| Formula | Symmetry | Case | experimental value | Theory | Remark | Result |
|---|---|---|---|---|---|---|
| CsCl-type DyAl | - | (110) surface, 5.0 Å film | - | PBEsol+SOC | - | average DOS within approximately ±0.2 eV of the Fermi level 3.889 states/eV per atom; maximum local spin moment 4.502 μB; maximum absolute local orbital moment 2.826 μB |
| CsAlTe₂ | #140 | (100) surface, 9.0 Å film | - | hybrid DFT (HSE06) | - | CBM depth below vacuum 2.58 eV |
| ZrPd₄Zn₅ | #123 | - | - | DFT (r2SCAN) | - | average DOS within approximately ±0.4 eV of the Fermi level 0.406 states/eV per atom |
| PdNiGa | #129 | - | - | optB88-vdW | - | average DOS within approximately ±0.4 eV of the Fermi level 0.635 states/eV per atom |
| Sc₄In₂AlN₇ | #12 | - | - | GW (G0W0@r²SCAN) | - | computed max. energy gap near EF 2.012 eV; computed gap between the highest occupied and lowest unoccupied levels 2.012 eV |
| Ti2CrAg | P4/mmm | - | - | PET-OMat-S (machine-learned potential) | - | bulk modulus K 119 GPa |
| Mn₂FeMoO₆ | #146 | - | ordered moment = 3.8 μB (for Mn, 10 K, powder neutron diffraction) | vdW-DF-cx | doubtful | average DOS within approximately ±0.4 eV of the Fermi level 0.627 states/eV per atom; spin polarization near EF -41.23 %; maximum local spin moment 3.609 μB |
| Mg5Rh6Bi | C2/m | neutral Mg vacancy (site 2 of 3), 36-atom cell, from the pure elements | - | PET-MAD-S 1.6 (machine-learned potential) | - | E_form 3.46 eV |
| Sn3Si13 | Cm | As substituting for Si (site 5 of 13), 1 in 26 | - | DFT (LDA) | - | computed gap between the highest occupied and lowest unoccupied levels 0.000 eV |
| ScHfCu | - | slab cut parallel to the (100) plane, about 8 Å thick, with Ni for the outermost Cu | - | DFT (r2SCAN) | - | total magnetic moment per atom 0.12 μ_B/atom |
| Y3Al2 | P4/mbm | - | - | r²SCAN+D3(BJ)-ATM | - | average DOS within approximately ±0.4 eV of the Fermi level 1.058 states/eV per atom |
| Mg₆RhAg | #139 | (100) surface, 11.4 Å film | - | rev-vdW-DF2 | - | average DOS within approximately ±0.2 eV of the Fermi level 0.413 states/eV per atom |
| ZrVAt₆ | #162 | - | - | DFT (PBEsol) | - | maximum local spin moment 2.341 μB |
| Hf₆MoAl | #139 | (100) surface, 6.8 Å film | - | hybrid DFT (HSE06) | - | workfunction 4.10 eV |
| Fe2P2O7 | P21/c | (010) surface, 9.8 Å film | - | hybrid DFT (HSE06) | - | ionization potential (IP) 6.14 eV |
| In2GaAlSb4 | P-4m2 | Cd substituting for In (site 2 of 3), 1 in 8 | - | hybrid DFT (HSE06) | doubtful | total magnetic moment per cell 0.000 μB; maximum local spin moment 0.000 μB |
| Ca₂Ag₃AlSn₄ | #115 | Agᵢ⁰ center, 30-atom cell | - | HISS | - | average DOS within approximately ±0.4 eV of the Fermi level 0.167 states/eV per atom |
| La6BiSb3Te2 | P-1 | Y substituting for La (next to 1 Bi, 3 Sb and 2 Te), 1 in 18 | - | DFT (PBEsol) | - | substitution energy E_sub 0.31 eV |
| CrRu₂Co | #123 | V(Co)⁰ center, 32-atom cell | - | DFT (r2SCAN) | doubtful | average DOS within approximately ±0.4 eV of the Fermi level 1.033 states/eV per atom; spin polarization near EF -13.27 %; total magnetic moment per cell 2.596 μB; maximum local spin moment 2.757 μB |
| K₂TlVSe₄ | #121 | (001) surface, 11.4 Å film | - | hybrid DFT (HSE06) | - | ionization potential (IP) 5.87 eV |
| TiCoAl | #63 | (100) surface, 7.7 Å film | - | DFT (r2SCAN) | - | γ_surf 2.15 J m-2 |
| Cs2Hg3Ge2S8 | P-1 | (001) surface, 8.5 Å film | - | HSEsol | - | CBM depth below vacuum 3.42 eV |
| Zr₈Au | #139 | (001) surface, 8.4 Å film | - | HSEsol | - | computed band gap 0.00 eV |
| Ru₄PdSi₅ | #123 | (110) surface, 8.3 Å film | - | HISS | - | workfunction 5.07 eV |